First-principles data

Compound	Space group	System	experimental value	Functional	Remark	Result
Cs$_2$MgCdP$_2$	P$\bar{4}$m2, tetragonal	substitutional antimony on the cadmium site, 1 in 8	-	HSE	-	calculated widest gap near the Fermi level 0.835 eV; calculated gap between filled and empty levels 0.000 eV
MgZn3Sn2SO7	P1	far pair	-	DD-RSH-CAM	doubtful: the cells may differ in a second way, such as a distortion that only some of them made, so their differences needn't come from the stated change	calculated widest gap near the Fermi level 3.596 eV; calculated gap between filled and empty levels 3.596 eV
monoclinic Ag$_2$CO$_3$	-	substitutional tin on the silver site, 1 in 12	undoped Ag2CO3 (monoclinic, P21/m): band gap 2.5 eV	HSE	doubtful: it relaxed to a cell whose proportions differ from the given one's by over 8%	calculated widest gap near the Fermi level 1.711 eV; calculated gap between filled and empty levels 0.000 eV
InGa2Al3P6	P3m1	neutral Al-on-In antisite, 48-atom cell	-	DSH	-	calculated widest gap near the Fermi level 2.333 eV; calculated gap between filled and empty levels 2.333 eV
Cd$_5$ZnSe$_4$Te$_2$	Cm, monoclinic	neutral tellurium vacancy defect (next to 2 Cd and 2 Zn), 36-atom cell	-	HSE	-	calculated widest gap near the Fermi level 1.441 eV; calculated gap between filled and empty levels 1.441 eV
Ba$_4$N$_2$HI	R$\bar{3}$m, rhombohedral	substitutional selenium on the iodine site, 1 in 4	-	HSE	-	calculated widest gap near the Fermi level 1.360 eV; calculated gap between filled and empty levels 0.000 eV; net spin moment of the cell 1 μB; largest spin moment on one atom 0.397 μB
Ge$_3$Se$_2$Te	P3m1, trigonal	-	-	DFT-LDA	-	calculated widest gap near the Fermi level 0.384 eV; calculated gap between filled and empty levels 0.384 eV
CaAlAsO	P63mc	neutral Ar interstitial, 32-atom cell	-	HSE	-	calculated widest gap near the Fermi level 2.687 eV; calculated gap between filled and empty levels 2.687 eV
AgAl$_3$As$_2$Se$_2$	P$\bar{4}$m2, tetragonal	substitutional iodine on the selenium site, 12.5% I	-	r²SCAN	-	calculated widest gap near the Fermi level 1.598 eV; calculated gap between filled and empty levels 0.000 eV
MgAl2GeO6	C2/c	Au substituting for Mg, 1 in 4	-	DD-r2SCANH	doubtful	calculated widest gap near the Fermi level 4.099 eV
Fe$_2$P$_2$O$_7$	P2$_1$/c, monoclinic	neutral copper interstitial, 44-atom cell	-	r2SCAN0	doubtful	calculated widest gap near the Fermi level 2.523 eV
MgSe$_2$	Pnnm, orthorhombic	neutral selenium-on-magnesium antisite defect, 24-atom cell	-	r²SCAN	-	calculated widest gap near the Fermi level 0.453 eV; calculated gap between filled and empty levels 0.453 eV
scheelite-type BaWO4	I41/a	Na substituting for Ba, 1 in 8	-	HSE	-	calculated widest gap near the Fermi level 5.987 eV; calculated gap between filled and empty levels 0.000 eV; net spin moment of the cell 1 μB; largest spin moment on one atom 0.107 μB
2H-BaNiO3	P63/mmc	Zn substituting for Ni, 1 in 6	-	HSE	-	calculated widest gap near the Fermi level 1.804 eV; calculated gap between filled and empty levels 1.298 eV; net spin moment of the cell 2 μB; largest spin moment on one atom 0.298 μB
V$_3$O$_7$	Pmmn, orthorhombic	substitutional chlorine on the oxygen site (site 1 of 3), 1 in 28	-	r2SCAN+D3(BJ)	-	calculated widest gap near the Fermi level 1.079 eV; calculated gap between filled and empty levels 0.207 eV
BeCu$_2$I$_4$	I$\bar{4}$2m, tetragonal	neutral iodine self-interstitial, 35-atom cell	-	HSE	-	calculated widest gap near the Fermi level 2.438 eV; net spin moment of the cell 1 μB; largest spin moment on one atom 0.209 μB
Ca3ZnO4	Pmn21	F substituting for O (site 3 of 3), 1 in 16	-	HSE	-	calculated widest gap near the Fermi level 3.500 eV; calculated gap between filled and empty levels 0.000 eV
CaSc$_4$NiO$_8$	R3m, rhombohedral	substitutional fluorine on the oxygen site (next to 1 Ni and 3 Sc), 1 in 16	-	HSE	-	calculated widest gap near the Fermi level 2.465 eV; calculated gap between filled and empty levels 2.465 eV; net spin moment of the cell 3 μB; largest spin moment on one atom 1.739 μB
CaTiO$_3$	R$\bar{3}$, rhombohedral	substitutional fluorine on the oxygen site, 1 in 24	undoped CaTiO3 (orthorhombic, Pnma): band gap 3.6 eV	HSE	-	calculated widest gap near the Fermi level 3.371 eV; calculated gap between filled and empty levels 1.996 eV; net spin moment of the cell 1 μB; largest spin moment on one atom 0.725 μB
W2Mo2SSe7	P3m1	-	-	HSEsol	-	calculated widest gap near the Fermi level 1.018 eV; calculated gap between filled and empty levels 1.018 eV
Zn$_3$Mo$_2$O$_9$	P2$_1$/m, monoclinic	substitutional sulfur on the oxygen site (site 5 of 7), 1 in 36	-	AK13	-	calculated widest gap near the Fermi level 2.916 eV; calculated gap between filled and empty levels 2.916 eV
Mg3N2	P63/mmc	S substituting for N (5-fold site), 1 in 28	undoped Mg3N2 (Ia-3): band gap 2.8 eV	GGA-PBEsol	-	calculated widest gap near the Fermi level 1.131 eV; calculated gap between filled and empty levels 0.000 eV
LaBrI$_2$	P2$_1$/m, monoclinic	-	-	DD-RSH-CAM	-	calculated widest gap near the Fermi level 4.059 eV; calculated gap between filled and empty levels 4.059 eV
RbMnO2	P-1	neutral O vacancy (site 4 of 6), 24-atom cell	-	LDA+U	not the ground state; doubtful: the run may have ended in a false, metastable or unconverged electronic or spin state	calculated widest gap near the Fermi level 0.454 eV; calculated gap between filled and empty levels 0.301 eV
RbAgO$_2$	C2/c, monoclinic	substitutional phosphorus on the oxygen site, 1 in 16	-	B3LYP	-	calculated widest gap near the Fermi level 2.416 eV; calculated gap between filled and empty levels 2.416 eV; net spin moment of the cell 1 μB; largest spin moment on one atom 0.488 μB
RbCa$_2$Cl$_5$	Immm, orthorhombic	-	-	GGA-PBEsol	-	calculated widest gap near the Fermi level 4.761 eV; calculated gap between filled and empty levels 4.761 eV
HfSn2GeO8	Cm	neutral O vacancy (site 1 of 8), 36-atom cell	-	r2SCANh	-	calculated widest gap near the Fermi level 3.571 eV; calculated gap between filled and empty levels 3.571 eV
Sr$_2$CaPbS$_4$	P2/m, monoclinic	neutral sulfur vacancy defect (next to 1 Ca, 2 Pb and 3 Sr), 32-atom cell	-	SCAN0	-	calculated widest gap near the Fermi level 2.457 eV; calculated gap between filled and empty levels 2.457 eV
CdGa$_4$O$_7$	C2/c, monoclinic	substitutional nickel on the gallium site (site 2 of 2), 1 in 8	-	DD-RSH-CAM	-	calculated widest gap near the Fermi level 5.832 eV; calculated gap between filled and empty levels 5.832 eV; net spin moment of the cell 3 μB; largest spin moment on one atom 2.364 μB
coesite (SiO2)	C2/c	H substituting for O (site 2 of 5), 1 in 16	undoped SiO2 (quartz, P3121): band gap 9.0 eV (approximate)	r2SCAN-L	-	calculated widest gap near the Fermi level 3.133 eV; calculated gap between filled and empty levels 1.495 eV
hexagonal LiO	P6$_3$/mmc, hexagonal	substitutional cobalt on the lithium site (site 1 of 2), 1 in 36	undoped LiO (P63/mmc): optical gap 3.0 eV (powder, 295 K, UV/Vis diffuse reflectance)	HSE	-	calculated widest gap near the Fermi level 2.380 eV; calculated gap between filled and empty levels 2.380 eV; net spin moment of the cell 2 μB; largest spin moment on one atom 1.933 μB
InSb$_3$S$_6$	Cmc2$_1$, orthorhombic	-	-	HSE06+D3(BJ)	-	calculated widest gap near the Fermi level 2.002 eV; calculated gap between filled and empty levels 2.002 eV